First-principles data

Sc2In2Se (space group R-3m) was studied in r²SCAN, where its shear modulus equals 23 GPa and its Young's modulus equals 61 GPa.
Within r2SCAN's bands fitted to HSE06's (without spin-orbit coupling), monoclinic BiRuTe (space group P21/c) (temperature: 600, bands: hse06, carriers: electrons, doping: 19) is found to have a band gap of the bands used, in HSE06 of 0.80 eV.
Within r2SCAN+rVV10, tetragonal Zn2SiSe4 (space group I-42m) is found to have a formation energy of -0.68 eV per atom.
L-Mg2NF was studied in strained cells' stresses (r2SCAN+rVV10), where its longitudinal modulus, as AMSET was given it equals 225 GPa.
Within r²SCAN, tetragonal Ag2AlBS4 (space group I-4) is found to have a hole mass in the heaviest direction of 2.26 mₑ, a holes' distance to the next band at their edge of 0.58 eV, a holes' least distance to the next band, among the states near their edge of 0.37 eV and a distance from the holes' edge to the other spin's of 0.00 eV.
tetragonal LaGa2Al2 (114) (space group I4/mmm) was studied in r²SCAN, where its surface energy equals 0.89 J/m².
monoclinic AgHgS (space group C2/m) was studied in r²SCAN, where its formation energy equals -0.16 eV per atom.
Within r²SCAN, Fe3Ni13 (space group Im-3m) is found to have a formation energy of -0.09 eV per atom.
hexagonal MnNiGa (space group P63/mmc) was studied in r²SCAN, where its net magnetic moment equals 1.33 μB per atom.
Within r²SCAN, monoclinic SrCaYBiO6 (space group P21) is found to have a shear modulus of 68 GPa and a Young's modulus of 174 GPa.
Within r2SCAN+rVV10, monoclinic Y5Te8 (31-1) (space group C2/m) is found to have a surface energy of 0.49 J/m².
Within r²SCAN, TbPd2Si2 (space group I4/mmm) is found to have a formation energy of -0.99 eV per atom.
orthorhombic Nb2CuSi2 (space group Immm) was studied in phonons alone in r2SCAN, at 300 K, where its mean free path of electrons at 300 K in r2SCAN, with any correction for spin-orbit coupling equals 6.3 nm and its phonon-limited resistivity at 300 K equals 23.46 μΩ cm.
Within r2SCAN+U, orthorhombic Cu3InO6 (space group Cmmm) is found to have a density of 6.40 g/cm³ and an energy above competing phases of 112 meV/atom.
Experimentally, AgAlS2 (I-42d) has a band gap of 3.13 eV (single crystal, room-temperature gap). Within HSE, trigonal AgAlS2 (space group P3m1) is found to have a computed least direct gap of 2.97 eV.
Within HSE, hexagonal YTa7O19 (space group P-6c2) is found to have a computed least direct gap of 4.83 eV and a computed band gap with spin-orbit coupling of 4.65 eV.
Within r2SCAN+rVV10, monoclinic Na2AsTe3 (space group P21/c) is found to have a formation energy of -0.50 eV per atom.
monoclinic NiMnSc2O6 (space group P21/c) was studied in HSE06, on the structure from r2SCAN+U, where its electronic permittivity equals 5.52.
Within HSE, hexagonal TbInO3 (space group P63cm) is found to have a formation energy of -2.66 eV per atom.
orthorhombic Te2SeO7 (space group Pmn21) was studied in HSE06+D3, where its computed band gap equals 4.60 eV.
monoclinic K2ThS3 (space group C2/m) was studied in r2SCAN+rVV10, where its lattice thermal conductivity in its best direction at 300 K by the Boltzmann equation in r2SCAN equals 2.67 W/(m K).
CdCrIO6 (space group P312) was studied in r2SCAN+U, where its net magnetic moment equals 0.00 μB per atom.
Within r²SCAN, monoclinic DyNi2B2 (space group C2/c) is found to have a density of 8.39 g/cm³, an energy above competing phases of -27 meV/atom and a states at Fermi level of 0.44 per eV per atom.
Within derived from AMSET without the carriers' screening of phonons (r2SCAN's bands fitted to HSE06's, with spin-orbit coupling), and from the phonons' Boltzmann equation (r2SCAN), AlAs is found to have a peak figure of merit with electrons at 600 K for the lattice scaled from 300 K of 0.0352.